With LDA, we obtain for rutile tin dioxide (at 10 GPa) a hole mass (harmonic mean over directions) of 1.290 m_e.
Calculations on cubic Cs2NaAsBr6 in Fm-3m, No. 225 with HSE yield a volume of 35.0 Å³ per atom.
Calculations on rhombohedral Pb4SnS4Se in R-3m, No. 166 (+1% biaxial strain in the (0001) plane) with PET-MAD-S 1.6 (machine-learned potential) yield a volume of 27.1 Å³ per atom.
With HSE, we obtain for cubic Cu7Ge in Fm-3m, No. 225 a bulk modulus of 128 GPa.
Calculations on trigonal ScAg2InO4 in P-3m1, No. 164 with GGA-PBEsol (remark: doubtful) yield a hole mass (harmonic mean over directions) of 0.694 m_e.
In the lab, unstrained LaCuO2 (3-layer polytype, R-3m) shows a highest zone-centre phonon of 652 cm⁻¹ (powder, Raman). With MACE-MPA-0 (machine-learned potential), we obtain for delafossite LaCuO2 in R-3m, No. 166 (+1% uniaxial strain along [11-20]) (remark: without LO-TO splitting) a highest zone-center phonon of 619 cm⁻¹.
Calculations on monoclinic CsKPdI3Cl in Pm, No. 6 with HISS yield an electron effective mass of 0.70 electron masses.
With r²SCAN, we obtain for tetragonal Y3Pt2Ga in P4/mmm, No. 123 (remark: without LO-TO splitting) a highest zone-center phonon of 193 cm⁻¹.